TPSSh predicts that Ge4STe3 [R3m] has a computed direct gap Eg,dir of 0.667 eV.
B1WC predicts that ZnHgCd2Te4 [Cm] has a computed direct gap Eg,dir of 1.053 eV.
r²SCAN predicts that Ni2AgCu4 [Imm2] has a cell length a of 2.615 Å, a unit cell dimension b of 3.470 Å, a c of 18.50 Å, a density ρ of 9.484 g/cm³ and a mean NN distance of 2.498 Å.
r²SCAN predicts that C13H11Br2N2Sb [Cm] has a lowest q = 0 optical phonon frequency ν_opt (minus sign if imaginary) of 40.58 1/cm, a relative permittivity εr (electronic contribution, averaged over directions) of 3.227 and an orientationally averaged refractive index in the long-wavelength limit of 1.796.
r²SCAN+rVV10 gives Mo2TaS3Se3 [Cm] a DOS within ~0.2 eV of EF of 0.220 states/eV per atom.
HSE03 predicts that W3VS6Se2 [P3m1] (at 4 GPa) has a maximum local spin moment of 0.946 μB.
r²SCAN+D3(BJ) gives C10H12Br2CuN4O2 [P-1] (at 4 GPa) a mean atomic volume of 9 Å^3/atom. Measurements on C10H12Br2CuN4O2 (P-1) at ambient pressure find a volume of 10.84 Å³/atom (123 K, diffraction).
r²SCAN+rVV10 gives LiNbO3-type TiMgO3 [R3c] (-2% biaxial strain in the (0001) plane) a direction-averaged hole mass mh (harmonic mean) of 1.800 m_e, a strain-induced change in total energy of 10.42 meV/atom and a direction-averaged in-plane stress σip (positive for tension) of -8.427 GPa.
GGA-PBEsol predicts that InAl5P2As4 [P3m1] (-1% uniaxial strain along [1-100]) has a direction-averaged hole mass mh (harmonic mean) of 0.269 m_e, a strain-induced change in total energy of 0.752 meV/atom and a σ (uniaxial, tension positive) of -1.035 GPa.
r²SCAN gives Ga2Np [Fd-3m] a formation enthalpy of -0.4 eV/atom.
GGA-PBEsol predicts that PdCoIr2Si2 [P3m1] has a DOS within ~0.4 eV of EF of 0.648 states/eV per atom, a degree of spin polarisation around EF of -25.08 % and a maximum local spin moment of 1.082 μB.
GGA-PBEsol gives cubic TaSrO3 a mean atomic volume of 13 Å^3/atom.
GGA-PBEsol gives Ti3AlN2 [P63/mmc] a DOS within ~0.4 eV of EF of 0.450 states/eV per atom, a polycrystalline shear modulus in the Voigt-Reuss-Hill approximation of 135.3 GPa, a modulus of elasticity (Hill average) of 327.8 GPa, a second-order elastic constant C11 of 362.5 GPa, a second-order elastic constant C12 of 86.37 GPa and a second-order elastic constant C13 of 116.7 GPa.
r²SCAN predicts that Al3B3Sb4As2 [P3m1] has a formation enthalpy of 0.1 eV/atom.
PET-MAD-S 1.6 (machine-learned potential) gives In2SeS [P2/m] (remark: doubtful: it relaxed to a cell whose proportions differ from the given one's by over 8%) a formation enthalpy of -0.7 eV/atom.
B3LYP gives Ge4RuP4 [P1] (-1.5% uniaxial strain along [100]) a computed direct gap Eg,dir of 2.551 eV.
r²SCAN predicts that Sn3Ni2 [P-3m1] has a DOS within ~0.2 eV of EF of 0.508 states/eV per atom.
TASK predicts that GeBi2Sb2S7 [P-3m1] has a direction-averaged hole mass mh (harmonic mean) of 0.899 m_e.
GGA-PBEsol predicts that Ag2Te2S [C2/m] (+3% uniaxial strain along [010], other dimensions held) has a computed Eg of 0.0 eV.
r²SCAN gives TiZrPb2O6 [P4/mmm] a direction-averaged hole mass mh (harmonic mean) of 0.473 m_e.
rVV10 gives Mo2W2S5Te3 [P3m1] a formation enthalpy of -0.6 eV/atom.
GGA-PBEsol predicts that wolframite WNiO4 (at 2 GPa) (remark: doubtful: the gap is so narrow that the bands may be inverted) has a direction-averaged hole mass mh (harmonic mean) of 1.547 m_e.
r²SCAN gives Cu5Au5Sn2 [P2] (at 2.5 GPa) a DOS within ~0.4 eV of EF of 0.274 states/eV per atom.
HSE06@PBE predicts that Ag2CsPS4 [I-42m] has a computed Eg of 2.3 eV.
GGA-PBEsol gives Ti [R-3m] (+0.8% uniaxial strain along [1-100]) a DOS within ~0.2 eV of EF of 1.242 states/eV per atom, a Fermi-surface average of vF of 2.754 10⁵ m/s, a strain-induced change in total energy of 0.260 meV/atom and a σ (uniaxial, tension positive) of 0.806 GPa.
r²SCAN+D3(BJ) predicts that WSBr4 [P-1] has a 50th-percentile optical transition energy of 4.006 eV.
HSE predicts that Ni3Pt4Ir2Fe3 [P2/m] (on the lattice of Fe3Co2Pt4Ni3) has a DOS within ~0.4 eV of EF of 0.267 states/eV per atom, a degree of spin polarisation around EF of -9.43 % and a maximum local spin moment of 3.614 μB.
GGA-PBEsol predicts that NbV2TiO8 [P2/m] (at 5 GPa) has a DOS within ~0.4 eV of EF of 0.502 states/eV per atom, a degree of spin polarisation around EF of 82.14 % and a maximum local spin moment of 1.206 μB.
HISS predicts that CoV4 [Fmmm] (at 12 GPa) has a computed Eg of 0.0 eV.
HSE predicts that WNb3 [Immm] has a computed Eg of 0.0 eV.
PBEsol+D3(BJ) gives CH3N3O2Se [P-1] a computed direct gap Eg,dir of 3.562 eV.
PET-MAD-S 1.6 (machine-learned potential) predicts that Y4H11F [Cm] has a mean atomic volume of 10 Å^3/atom.